{"compound": "ordered MoTe1.5Se0.5", "space_group": "P3m1", "method": "r2SCAN+rVV10", "crystal density [g cm⁻³]": 7.44, "energy above the convex hull of competing phases [meV/atom]": 21, "cohesive energy per atom [eV/atom]": 4.10}
{"compound": "Si3P2", "space_group": "C2/m", "system": "temperature: 300", "method": "Boltzmann equation in r2SCAN", "mean κ_lat at T = 300 K obtained by solving the phonon Boltzmann equation with r2SCAN force constants [W m-1 K-1]": 42.82}
{"compound": "Ba2SbTe2F3", "space_group": "P3m1", "method": "r2SCAN+rVV10", "calculated energy band gap [eV]": 1.19}
{"compound": "BiOF (bismuthyl fluoride)", "space_group": "Pbcm", "experiment": "BiOF (P4/nmm): volume = 14.57 Å³/atom (diffraction)", "method": "DFT (r2SCAN)", "V/N [A^3/atom]": 14.7}
{"compound": "LuIr2Si2", "space_group": "P4/nmm", "method": "DFT (r2SCAN)", "crystal density [g cm⁻³]": 12.61, "energy above the convex hull of competing phases [meV/atom]": 30, "cohesive energy per atom [eV/atom]": 6.67, "density of states at the Fermi energy [per eV per atom]": 0.41}
{"compound": "CsYZnTe3", "space_group": "Cmcm", "method": "hybrid DFT (HSE06)", "calculated minimum direct band gap [eV]": 2.14}
{"compound": "Ag3O", "space_group": "P6322", "method": "DFT (r2SCAN)", "calculated energy band gap [eV]": 0.00}
{"compound": "HfTi2N", "space_group": "Cmmm", "method": "DFT (r2SCAN)", "magnetic moment per atom [μB/atom]": 0.00}